Simulation summary

Within DFT (r2SCAN), HfNbTi2O8 (space group Cmmm) is found to have a DOS near EF (about ±0.4 eV) of 0.334 states/eV per atom and a DOS spin polarization near EF of 58.16 %.
trigonal NbSeTe (space group P3m1, No. 156) (+2.25% (0001) biaxial strain, out-of-plane dimension fixed) was studied in DFT (LDA) (remark: doubtful), where its DOS near EF (about ±0.4 eV) equals 0.765 states/eV per atom.
Within DFT-PBE, rhombohedral Zr6TiN7 (space group R-3m, No. 166) (biaxially strained by +1.5% in the (0001) plane) is found to have a DOS near EF (about ±0.4 eV) of 0.337 states/eV per atom.
monoclinic ordered Ta0.5Nb0.5C (space group Cm, No. 8) was studied in PW91, where its DOS near EF (about ±0.4 eV) equals 0.329 states/eV per atom.
trigonal RuMo5N6 (space group P-3m1, No. 164) was studied in DFT-PBEsol, where its DOS near EF (about ±0.4 eV) equals 0.610 states/eV per atom.
Within DFT (r2SCAN), Ti2Nb3VN6 (space group Cm) (-3% biaxial strain in the (001) plane, other dimensions held) is found to have a DOS near EF (about ±0.4 eV) of 0.412 states/eV per atom.
Within DFT (r2SCAN), PbSiCSn (space group P3m1) is found to have a DOS near EF (about ±0.4 eV) of 0.343 states/eV per atom.
Within rev-vdW-DF2, MoSTe (space group P3m1) (+0.5% biaxial strain in the (0001) plane) is found to have a DOS near EF (about ±0.4 eV) of 0.125 states/eV per atom.
orthorhombic ordered Zr0.5Ti4.5Ge3 (space group Amm2, No. 38) (biaxially strained by -1.6% in the (010) plane) was studied in DFT-PBE, where its DOS near EF (about ±0.4 eV) equals 0.718 states/eV per atom, its total energy per atom referenced to zero strain equals 6.946 meV atom⁻¹ and its mean in-plane stress σ∥ (positive = tensile) equals -4.299 GPa.
Fe2AsO5 (space group I41/amd) (on the lattice of Fe2PO5) was studied in DFT-PBEsol (remark: doubtful), where its DOS near EF (about ±0.4 eV) equals 0.361 states/eV per atom.
trigonal Pt4ZrSe10 (space group P-3m1, No. 164) was studied in LAK, where its DOS near EF (about ±0.4 eV) equals 0.139 states/eV per atom.
trigonal Si6CGe5 (space group P3m1, No. 156) (P = 2 GPa) was studied in DFT-PBEsol, where its DOS near EF (about ±0.4 eV) equals 0.085 states/eV per atom.
hexagonal Mo3SnS8 (space group P-6m2, No. 187) was studied in DFT (LDA), where its DOS near EF (about ±0.4 eV) equals 0.086 states/eV per atom.
Within DFT-PBE, hexagonal CaCdIn10 (space group P6/mmm, No. 191) (remark: doubtful) is found to have a DOS near EF (about ±0.4 eV) of 0.467 states/eV per atom.
Within MS2, ZrTi3Se8 (space group P-4m2) (+2% biaxial strain in the (100) plane) is found to have a DOS near EF (about ±0.4 eV) of 0.298 states/eV per atom.
Within DFT-PBEsol, TaMoO4 (space group P21/c) is found to have a DOS near EF (about ±0.4 eV) of 0.454 states/eV per atom.
trigonal TaSiC2 (space group P3m1, No. 156) (P3m1-ordered, unlike-pair fraction 38%) was studied in DFT-PBEsol (remark: doubtful: the average over energy may be far from the value at the Fermi level itself, and can even change the other way), where its DOS near EF (about ±0.4 eV) equals 0.321 states/eV per atom.
Within PBE+D3, monoclinic Si8C7Ge (space group Pm, No. 6) is found to have a DOS near EF (about ±0.4 eV) of 0.077 states/eV per atom.
Within optB88-vdW, orthorhombic WMo2ReS8 (space group Pmm2, No. 25) is found to have a DOS near EF (about ±0.4 eV) of 0.246 states/eV per atom.
Within DFT-PBEsol, monoclinic TiSn3S4Se4 (space group C2/m, No. 12) (uniaxial strain ∥ [001]: -1.2%) is found to have a DOS near EF (about ±0.4 eV) of 0.271 states/eV per atom, a total energy per atom referenced to zero strain of 0.965 meV atom⁻¹ and a uniaxial stress (tension positive) of -0.780 GPa.
Within DFT (r2SCAN), monoclinic HfTiV2O8 (space group Pm, No. 6) is found to have a DOS near EF (about ±0.4 eV) of 0.128 states/eV per atom, a DOS spin polarization near EF of 99.00 % and a highest spin magnetic moment among all atomic sites of 1.070 μ_B.
cubic SrVO3 (space group Pm-3m, No. 221) (ferromagnetic) was studied in DFT-PBEsol, where its DOS near EF (about ±0.4 eV) equals 0.337 states/eV per atom and its DOS spin polarization near EF equals 13.89 %.
Within DFT-PBE, orthorhombic Nb2TiVO8 (space group Pmmm, No. 47) (remark: doubtful: the cells may be in different spin or electronic states, so their differences needn't come from the stated change) is found to have a DOS near EF (about ±0.4 eV) of 0.498 states/eV per atom.
MgV2O4 (space group Imma) was studied in DFT-PBE, where its DOS near EF (about ±0.4 eV) equals 0.424 states/eV per atom, its DOS spin polarization near EF equals 92.36 % and its highest spin magnetic moment among all atomic sites equals 2.024 μ_B. Measurements on MgV2O4 (tetragonally distorted spinel, I-4m2) find an ordered moment of 0.47 μB (for V, neutron diffraction).
Ta2Mo2SeTe7 (space group Pm) was studied in r2SCAN+rVV10, where its DOS near EF (about ±0.4 eV) equals 0.419 states/eV per atom.
orthorhombic Ag2InGaTe4 (space group Ama2, No. 40) (biaxially strained by +1% in the (001) plane) was studied in DFT-PBE, where its DOS near EF (about ±0.4 eV) equals 0.203 states/eV per atom, its total energy per atom referenced to zero strain equals 0.742 meV atom⁻¹ and its mean in-plane stress σ∥ (positive = tensile) equals 0.348 GPa.
Within DFT-PBE, trigonal Au7In3Sn2Bi3 (space group P3m1, No. 156) (-1.5% (0001) biaxial strain, out-of-plane dimension fixed) is found to have a DOS near EF (about ±0.4 eV) of 0.417 states/eV per atom, a total energy per atom referenced to zero strain of 5.105 meV atom⁻¹ and a mean in-plane stress σ∥ (positive = tensile) of -2.148 GPa.
monoclinic ZrTa2Mo3C6 (space group P2/m, No. 10) (biaxially strained by +0.8% in the (001) plane) was studied in DFT-PBE, where its DOS near EF (about ±0.4 eV) equals 0.416 states/eV per atom.
Within GFN1-xTB (tight binding), hexagonal NbW3S8 (space group P-6m2, No. 187) (biaxially strained by -2% in the (0001) plane) is found to have a DOS near EF (about ±0.4 eV) of 0.262 states/eV per atom, a total energy per atom referenced to zero strain of 9.180 meV atom⁻¹ and a mean in-plane stress σ∥ (positive = tensile) of -4.613 GPa.
Within PW91, monoclinic NbWO4 (space group P2_1/c, No. 14) (P = 2 GPa) is found to have a DOS near EF (about ±0.4 eV) of 0.932 states/eV per atom.
monoclinic ordered NbAs0.5P0.5 (space group Cm, No. 8) (uniaxial strain ∥ [100]: +1.6%) was studied in DFT-PBE, where its DOS near EF (about ±0.4 eV) equals 0.300 states/eV per atom, its total energy per atom referenced to zero strain equals 2.210 meV atom⁻¹ and its uniaxial stress (tension positive) equals 2.851 GPa.
trigonal TiTaNb2Co8 (space group P3m1, No. 156) was studied in DFT-PBEsol, where its DOS near EF (about ±0.4 eV) equals 1.425 states/eV per atom, its DOS spin polarization near EF equals -6.78 % and its highest spin magnetic moment among all atomic sites equals 0.582 μ_B.